DFT results

hexagonal B1 Hf5 Sb3 in No. 193 was studied in r²SCAN, where its mass density equals 12.09 g cm⁻³, its signed distance to the hull of all other phases (positive above) equals -10 meV/atom, its cohesive energy (E_coh) equals 5.75 eV per atom and its density of states at the Fermi energy equals 0.29 per eV per atom.

The (10-11) face of hexagonal Sc1 Ti1 in No. 187 was studied in r²SCAN+rVV10, where its surface energy per unit area equals 1.73 J m⁻².

A neutral Se-site vacancy (V_{Se}) in hexagonal Al1 Ga3 Se4 in No. 186 was studied in r²SCAN+D4, where its total magnetic moment change ΔM upon vacancy formation equals 0.00 μ_B.

tetragonal Pr1 Pt1 Si1 in No. 109 was studied in r²SCAN, where its shear modulus equals 43 GPa and its Young's modulus E equals 115 GPa.

Measurements on SiC (P3m1) find a volume of 10.35 Å³/atom (diffraction). Within r²SCAN, 14H-SiC in P3m1 is found to have an average volume per atom of 10.3 Å³ per atom.

Within r²SCAN, Ni3Sn-type Ti3In is found to have a calculated energy band gap of 0.00 eV.

rhombohedral Br4 Cs6 O1 in No. 167 was studied in r²SCAN+rVV10, where its mass density equals 4.12 g cm⁻³, its signed distance to the hull of all other phases (positive above) equals 12 meV/atom and its cohesive energy (E_coh) equals 3.05 eV per atom.

Within r²SCAN, tetragonal S1 Sb4 Sc5 in No. 87 is found to have a bulk modulus B0 of 75 GPa.

Within r²SCAN, the (100) face of monoclinic P5 Y1 in No. 11 is found to have a valence band maximum below the vacuum level of 4.47 eV.

rhombohedral Sb4 Te3 in No. 166 was studied in r²SCAN+rVV10, where its bulk modulus B0 equals 34 GPa.

Within r²SCAN, Mn in an interstitial position (Mn_{i}) in monoclinic In1 Ir2 O6 in No. 11 is found to have a relaxation volume of one Mn interstitial of 16.2 Å³ and a total magnetic moment of the cell with one extra Mn atom relative to the pristine cell of 2.91 μ_B.

Within rev-vdW-DF2, ScIn2Se4 in R-3m is found to have a formation energy from the elements of -0.86 eV per atom.

Within HSE, LiNiNbO4 in P4322 is found to have a formation energy from the elements of -2.28 eV per atom.

Within the study of a defect in HSE06 (with r²SCAN's lattice and size correction), Na in an interstitial position (Na_{i}) in triclinic O12 Sc4 Ti3 in No. 2 is found to have a depth of the defect donor level from the conduction band edge (HSE06 hybrid functional) of 0.99 eV and a deepest defect energy level above the VBM or below the CBM, whichever is closer (DFT-HSE06) of 0.99 eV.

orthorhombic Ca1 O6 Pd3 Sr2 in No. 69 was studied in r²SCAN, where its formation energy from the elements equals -1.84 eV per atom.

rhombohedral Bi2 S2 Se1 in No. 160 was studied in r²SCAN+D4, where its formation energy from the elements equals -0.43 eV per atom.

Within HSE, Zr8O2N3 in R-3m is found to have an average volume per atom of 14.7 Å³ per atom.

The (010) surface of Fe2WO6 in Pbcn was studied in r²SCAN+U+rVV10, where its surface energy per unit area equals 1.12 J m⁻².

tetragonal Bi1 Y1 Zr1 in No. 139 was studied in GGA-PBEsol, where its shear modulus equals 38 GPa and its Young's modulus E equals 99 GPa.

The (001) surface of MnFe2Ge3 in Cmmm was studied in r²SCAN, where its non-dissociative NH3 adsorption energy with the r2SCAN functional equals -0.56 eV.

cubic Ca6 O8 Pb1 in No. 225 was studied in DD-r²SCANH with spin-orbit coupling, where its calculated energy band gap equals 4.66 eV.

Within HSE, monoclinic Dy4 Se7 in No. 7 (remark: 4f levels left out) is found to have a calculated energy band gap of 0.00 eV.

Ca3Pd3In in Cmcm was studied in r²SCAN, where its bulk modulus B0 equals 60 GPa.

trigonal N2 Ti3 in No. 164 was studied in r²SCAN, where its average volume per atom equals 11.3 Å³ per atom.

BiRuTe in P21/c was studied in r²SCAN+rVV10, where its formation energy from the elements equals -0.20 eV per atom.

The (101) face of tetragonal Be1 Cu2 S4 Sn1 in No. 82 was studied in r²SCAN, where its surface energy per unit area equals 0.53 J m⁻².

Within r²SCAN, the (111) surface of Ho2Al3Si2 in C2/m is found to have a surface energy per unit area of 1.24 J m⁻².

rhombohedral K6 Pb2 Pd1 in No. 166 was studied in r²SCAN, where its mass density equals 3.43 g cm⁻³, its cohesive energy (E_coh) equals 1.81 eV per atom and its density of states at the Fermi energy equals 0.328 per eV per atom.

Within r²SCAN, orthorhombic Nb2 Ru3 Ta1 in No. 51 is found to have a mass density of 11.74 g cm⁻³, a signed distance to the hull of all other phases (positive above) of 5 meV/atom, a cohesive energy (E_coh) of 6.97 eV per atom and a density of states at the Fermi energy of 0.34 per eV per atom.

Within RPBE, the (0001) surface of Fe3GaGe2 in P6/mmm is found to have a ΔE_O (RPBE) of -0.36 eV.

monoclinic As7 Bi1 In24 O56 in No. 5 was studied in r²SCAN, where its formation energy from the elements equals -1.66 eV per atom.

Th2OsSb in P21/m was studied in r²SCAN+rVV10, where its shear modulus equals 39 GPa and its Young's modulus E equals 104 GPa.